Computed values

| formula | space group | system | theory | calculated E$_{gap}$ [eV] | measured |
|---|---|---|---|---|---|
| Li$_2$CdGeSe$_2$Te$_2$ | Fmm2 | +1% biaxial strain parallel to (010) | r²SCAN | 0.9 | - |
| Cs$_3$TaSe$_2$Po$_2$ | Fmm2 | - | mBEEF | 1.9 | - |
| PtAuIn2 | P-3m1 | - | HSE06 | 0.0 | - |
| ScAl$_4$Sb$_4$P | I$\bar{4}$ | - | HSE06 | 1.9 | - |
| FeGe2 | P42/mnm | - | PBEsol+DMFT | 0.0 | FeGe2 (I4/mcm): band gap 0 eV (metallic, no gap) |
| ordered Hf$_{0.5}$Zr$_{0.5}$Ge | R$\bar{3}$m | - | GGA-PBEsol | 0.0 | - |
| BaSrCl4 | P4/mmm | - | r²SCAN50 | 9.2 | - |
| YSc3Ge4 | Cm | - | r²SCAN | 0.0 | - |
| KGeAs | P3m1 | - | r²SCAN | 0.5 | - |
| YHfPt$_4$Ge$_2$ | P$\bar{6}$m2 | - | sX-LDA | 0.0 | - |
| BiSb3S6 | Cm | at 1 GPa | HSE06+D3(BJ) | 0.9 | - |
| VWCN | R-3m | - | HSE06 | 0.0 | - |